First-principles data

ZrMoSb<sub>4</sub> (Cm, monoclinic) by r²SCAN -> volume 23 Å³ per atom
TiVB<sub>4</sub> (Immm, orthorhombic) by r²SCAN -> volume 8 Å³ per atom
Ag<sub>2</sub>BaSnS<sub>4</sub> (I222, orthorhombic) by GGA-PBE -> volume 26 Å³ per atom [lab value: volume = 24.78 Å³/atom (diffraction)]
Na<sub>2</sub>CuAs (Cmcm, orthorhombic) by GGA-PBEsol -> volume 20 Å³ per atom
CsCa(NO<sub>2</sub>)<sub>3</sub> (R3, rhombohedral) by HSE -> volume 16 Å³ per atom
CsLaFeI<sub>7</sub> (R3m, rhombohedral) by GGA-PBE -> volume 50 Å³ per atom
delafossite copper gallium oxide by r2SCANh -> volume 11 Å³ per atom [lab value: volume = 11.32 Å³/atom (diffraction)]
MgCo<sub>2</sub> (Fd-3m, cubic) by GGA-PBE -> volume 13 Å³ per atom
NiCd<sub>2</sub> (P4/mmm, tetragonal) by r²SCAN -> volume 19 Å³ per atom
BaLu<sub>2</sub>F<sub>8</sub> (C2/m, monoclinic) by PBE0 -> volume 14 Å³ per atom
MgPtAs (F-43m) by r²SCAN -> volume 19 Å³ per atom
Cs2InCrCl6 (Cmmm) by r2SCAN+U -> volume 30 Å³ per atom
SmAgPb (P6<sub>3</sub>mc, hexagonal) by r²SCAN -> volume 26 Å³ per atom
Li<sub>2</sub>PdF<sub>6</sub> (P4<sub>2</sub>/mnm, tetragonal) by r2SCAN+rVV10 -> volume 10 Å³ per atom [lab value: Li2PdF6 (P21/c): volume = 10.73 Å³/atom (diffraction)]
Li3NiH6 (Fm-3m) by r²SCAN -> volume 7 Å³ per atom
Gd<sub>6</sub>Mg<sub>2</sub>Zn (P-62m, hexagonal) by GGA-PBE -> volume 29 Å³ per atom
Cs<sub>2</sub>LiYBi<sub>2</sub> (P4<sub>2</sub>/nmc, tetragonal) by r2SCAN+rVV10 -> volume 40 Å³ per atom
Sr<sub>2</sub>ZnO<sub>2</sub>Br<sub>2</sub> (I4/mmm, tetragonal) by HSEsol -> volume 19 Å³ per atom
Ba<sub>5</sub>Sb<sub>3</sub> (P4/mmm, tetragonal), spin-paired calculation by r²SCAN -> volume 45 Å³ per atom
Li<sub>2</sub>IrGa (F-43m, cubic) by r²SCAN -> volume 13 Å³ per atom [lab value: Li2IrGa (Fm-3m): volume = 13.77 Å³/atom (diffraction)]
InNbO<sub>3</sub> (R3m, rhombohedral) by r²SCAN -> volume 14 Å³ per atom
Sb<sub>3</sub>O<sub>2</sub>ClF<sub>4</sub> (P-1, triclinic) by r2SCAN+rVV10 -> volume 18 Å³ per atom
Cs<sub>2</sub>BaXeO<sub>6</sub> (Fm-3m, cubic) by r²SCAN -> volume 18 Å³ per atom
BiClF8 (Cmcm) by r²SCAN -> volume 17 Å³ per atom [lab value: BiClF8 (P-1): volume = 15.43 Å³/atom (diffraction)]